Simulation summary

When Br$_{2}$Ge$_{3}$Se$_{2}$ (P2$_{1}$) (start: r²SCAN) is calculated with GW (G0W0@r2SCAN), the computed bandgap is 1.63 eV.
When γ′-vanadium pentoxide is calculated with HSE, the computed bandgap is 3.01 eV. In the lab, V2O5 (layered bulk V2O5, Pmmn) shows an optical gap of 2.35 eV (optical measurement from earlier literature).
When gold(III) oxide (Fdd2) is calculated with DD-r2SCANH with spin-orbit coupling, the computed bandgap is 2.34 eV.
When Pt4Sn3As2Se3 (R3) is calculated with HSE, the computed bandgap is 0.50 eV.